Compound & Symmetry & Case & Theory & Result & lab value \\
\hline
hexagonal Mn3Sn & P63/mmc & (10-10) surface & r²SCAN & surface energy per unit area 1.0 J m⁻² & - \\
Ag$_{3}$PSe$_{4}$ & Pmn2$_{1}$, orthorhombic & - & r²SCAN & λ (r2SCAN, 0.05 holes/atom) 0.365; Allen–Dynes log-average phonon frequency (0.05 holes/atom, r2SCAN) 8.5 meV; superconducting T$_{c}$ from an anisotropic r2SCAN calculation at a hole concentration of 0.05 per atom 0.2 K; r2SCAN-calculated critical temperature for superconductivity at a hole doping level of 0.05 per atom 0.2 K & - \\
lanthanum tin oxide (La$_{2}$Sn$_{2}$O$_{7}$) & P2$_{1}$/c, monoclinic & - & r2SCAN with the gap of HSE06, with independent particles & extinction coefficient k of the film at 365 nm 0.00; n$_{film}$(365 nm) 2.09 & - \\
lithium titanium oxide (Li$_{4}$Ti$_{5}$O$_{12}$) & C2/c, monoclinic & - & r2SCAN, harmonic & r2SCAN-calculated lowest optical vibrational frequency at Γ (minus sign for imaginary modes) -14 cm⁻¹; highest Γ-point phonon frequency without LO-TO splitting (r2SCAN) 781 cm⁻¹; minimum r2SCAN phonon frequency at cell-doubling zone-boundary points (negative if imaginary) -19 cm⁻¹; largest imaginary phonon frequency (r2SCAN, given as negative, 0 if none) -19 cm⁻¹; ω$_{max}$ (r2SCAN) 798 cm⁻¹ & Li4Ti5O12 (alloy, Fd-3m): highest zone-centre phonon 759 cm⁻¹ (Raman) \\
Co-Zn-Ga compound CoZnGa$_{2}$ & P4$_{2}$/mnm, tetragonal & temperature: 300 & r²SCAN & four-phonon scattering rate of heat-carrying phonons normalized to their total rate at room temperature (Boltzmann equation, r2SCAN functional) 14.1 %; r2SCAN BTE mean free path Λ$_{50}$ at 50% thermal conductivity accumulation at room temperature 29.3 nm & - \\
MgIn2Te4 & I-4 & - & r2SCAN+rVV10 with the gap of HSE06, with independent particles & largest principal refractive index at 1550 nm 2.82 & - \\
Ba2CoReO6 & Fm-3m & - & r2SCAN+U & crystal density 7.71 g/cm^3; formation energy ΔE$_{cp}$ relative to the most competing phases 12 meV/atom & - \\
Li$_{4}$Mn$_{3}$Fe$_{3}$Sb$_{2}$O$_{16}$ & P1, triclinic & - & r2SCAN+U, with HSE06's ε∞ & static relative permittivity 12 & - \\
Sr3CaPd & Cm & - & r2SCAN, with independent particles & extinction coefficient k of the film at 193 nm 0.98; n$_{film}$(193 nm) 0.91; absorber thickness for OD = 3 at λ = 193 nm 114 nm & - \\
palladium telluride (Pd$_{2}$Te) & Pnma, orthorhombic & (001) face & r2SCAN+rVV10 & work function 4.7 eV & - \\
bismuth indium sulfide (Bi$_{4}$In$_{2}$S$_{9}$) & P$\bar{3}$c1, trigonal & temperature: 300, mass of: S, mass: 79.0 & Boltzmann equation in r2SCAN+rVV10, with S's mass set to 79 & coherence fraction κ$_{C}$/(κ$_{P}$ + κ$_{C}$) at room temperature from r2SCAN BTE calculations with one element's mass modified 39.17 %; Γ$_{4ph}$/Γ$_{total}$ of heat-carrying phonons at room temperature (r2SCAN, BTE, mass of one element changed) 7.3 %; phonon mean free path at 50% cumulative lattice thermal conductivity at room temperature (BTE, r2SCAN, one element's mass changed) 17.5 nm; a-axis lattice thermal conductivity κ$_{lat}$ at room temperature with mass substitution on one element (r2SCAN, phonon BTE) 0.98 W m⁻¹ K⁻¹; b-axis lattice thermal conductivity at room temperature (BTE, r2SCAN) with the atomic mass of one element changed 0.98 W m⁻¹ K⁻¹; lattice thermal conductivity along the c axis at room temperature (BTE, r2SCAN, one element's mass modified) 1.09 W m⁻¹ K⁻¹ & - \\
Bi$_{5}$O$_{7}$(NO$_{3}$) & P2$_{1}$/c, monoclinic & - & r²SCAN & E$_{form}$ -1.1 eV/atom & - \\
Mn-Ni compound MnNi$_{2}$ & Cmmm, orthorhombic & - & r²SCAN & shear modulus μ 86 GPa; E 222 GPa & - \\
rock-salt BaSe & Fm$\bar{3}$m, cubic & - & r2SCAN+rVV10 & net magnetization 0.0 μ_B/atom & - \\
PbFCl-type GdOCl & - & - & r2SCAN with the gap of HSE06, with independent particles & extinction coefficient k of the film at 193 nm 0.11; n$_{film}$(193 nm) 2.53 & - \\
melilite-type Sr$_{2}$ZnGe$_{2}$OS$_{6}$ & - & - & r2SCAN+rVV10, harmonic & square root of the one-axis MSD of germanium atoms at 298 K from vdW-corrected r²SCAN 0.0877 Å & - \\